DFT results

AgAuTa2S6 (C2/m)
functional: DFT-r2SCAN
computed E$_{g}$: 0.15 eV

orthorhombic CrB, (100) surface plane, 7.2 Å thick film
functional: r2SCAN+SOC
remark: doubtful
computed E$_{g}$: 0.00 eV
experiment: bulk CrB (orthorhombic, Bf type, Cmcm): band gap 0 eV (metallic, no gap)

HfIrAl$_{2}$ (#63), (010) surface plane, 9.6 Å thick film
functional: DFT-HSE06
computed E$_{g}$: 0.00 eV

Sn$_{2}$Pt$_{2}$SSe$_{7}$ (#8)
functional: r2SCAN+rVV10
computed E$_{g}$: 0.65 eV

Ti3Ir2In3 (P-62m)
functional: DFT-HSE06
computed E$_{g}$: 0.00 eV

MgHfAs2 (R-3m), (11-20) surface, 11.4 Å film
functional: DFT-HSE06
computed E$_{g}$: 0.31 eV

Ba$_{2}$N (#166), (10$\bar{1}$1) surface plane, 6.7 Å thick film
functional: DFT-HSE06
computed E$_{g}$: 0.00 eV
experiment: bulk Ba2N (R-3m): band gap 0 eV (metallic, no gap)

Ni$_{5}$Al (#189), (10$\bar{1}$0) surface plane, 11.2 Å thick film
functional: HISS
computed E$_{g}$: 0.00 eV